Simulation summary

We ran r2SCAN on Ba3LaZr4Sb4 (P4/nmm) (remark: the magnetic order is undecided) and found that its maximum local magnetic moment is 0.18 Bohr magnetons, its volume magnetization μ0M is 0.02 T, its unsigned degree of spin polarisation at EF is 1 % and its energy gain of the FM state over the most stable alternative spin configuration is 0.0 meV per magnetic atom. When LaSc(BO3)2 (R-3) is calculated with r2SCAN, harmonic, the min ω_opt(Γ) (r2SCAN, < 0 if imaginary) is 91 cm-1, the highest q = 0 phonon frequency from the analytic part of the r2SCAN dynamical matrix is 1242 cm-1, the lowest r2SCAN vibrational frequency among modes that double the unit cell (negative for an imaginary mode) is -46 cm-1, the largest-magnitude imaginary frequency in the r2SCAN phonon spectrum (shown as negative, 0 if none) is -46 cm-1 and the highest phonon frequency calculated with r2SCAN is 1372 cm-1. When GaGeLiO₄ (I4̄, no. 82) is calculated with r2SCAN, the magnetic moment is 0.0 μB per atom. We ran r2SCAN+rVV10 on the (512) surface of LiAl5Sb4Te2 (Cm) and found that its E_surf is 0.6 J m-2. When KCu3Ge4Si3S12 (P-43n) is calculated with HSE06, the calculated energy gap is 3.1 eV. When La7PmBi7O29(IO3) (P1) is calculated with r2SCAN (remark: 4f levels left out), the calculated energy gap is 1.3 eV. When the (010) surface plane of Bi₂GaO₉VZr (Cm, no. 8) is calculated with HSE06, as a correction to r2SCAN+rVV10, the ionization energy I from DFT-HSE06 is 10.42 eV and the electron affinity χ of the lowest-energy surface calculated with HSE06 is 7.70 eV. We ran r2SCAN on the (0001) surface plane of Bi₂₆S₃Se₁₉Th (R3, no. 146) and found that its adsorption energy of the undissociated H₂O molecule with the r²SCAN meta-GGA is -0.66 eV. When the (021) surface plane of AuSeTl (Cmcm, no. 63) is calculated with r2SCAN, the E_surf is 0.2 J m-2. We ran HSE06 on BeHN₂ORe (Pm, no. 6) and found that its calculated energy gap is 1.2 eV. When indium(III) tungstate (P2₁3, no. 198) is calculated with PBEsol, the magnetic moment is 0.0 μB per atom. We ran r2SCAN on the (110) surface plane of Hf₂O₁₀Pb₃ (Pbcn, no. 60) and found that its E_surf is 1.2 J m-2. We ran r2SCAN on Fe₃Ni₂Te₄ (C2/m, no. 12) and found that its formation energy per atom is -0.1 eV per atom. When Co₂IrPd₄ (Amm2, no. 38) is calculated with r2SCAN, the formation energy per atom is 0.1 eV per atom. We ran r2SCAN on LiSrYMg3N4 (P3m1) and found that its magnetic moment is 0.0 μB per atom. When C₃F₆N₃Th₂Y₇ (P3m1, no. 156) is calculated with r2SCAN, the modulus of rigidity (G) is 78 GPa and the Young's modulus E is 196 GPa. When Ba₂CoO₆Sb (Amm2, no. 38) is calculated with r2SCAN+U, the calculated energy gap is 0.8 eV. When Hg3Cd2Be5Te10 (C2) is calculated with r2SCAN+rVV10, the bulk modulus K is 51 GPa. When CaFe₃O₁₂Ti₄ (Im3̄, no. 204) is calculated with r2SCAN+U, the modulus of rigidity (G) is 113 GPa and the Young's modulus E is 288 GPa. We ran r2SCAN on the (110) surface plane of Ce₃Ni₃Sb₄ (I4̄3d, no. 220) (remark: on (110), N next to Ce and Ni, H to Ni) and found that its r²SCAN barrier height ΔE‡ for dissociating adsorbed NH₃ is 0.93 eV and its r2SCAN TS energy for NH₃ dissociation relative to the gas-phase molecule and clean surface is -0.12 eV. When Ag₉AlRu₁₀Sc₁₀Zr₅ (I4, no. 79) is calculated with r2SCAN, the formation energy per atom is -0.5 eV per atom. When SrO (P63/mmc) is calculated with a calculation of effective masses (r2SCAN on HSE06's structure, without spin-orbit coupling), the vertical energy spacing from the valence band edge to the next band below is 0.00 eV. When Re₅W₃Zr₄ (Amm2, no. 38) is calculated with r2SCAN, the density ρ is 14.33 g/cc, the formation energy with respect to competing phases is 9 meV per atom, the cohesion energy is 7.34 eV per atom and the DOS(EF) is 0.79 per eV per atom. Measurements on LaAlO3 (R-3c) find a band gap of 5.6 eV (single crystal, optical measurement). We ran HSE06 on rhombohedral lanthanum aluminium oxide (R3̄c, no. 167) and found that its calculated energy gap is 5.3 eV.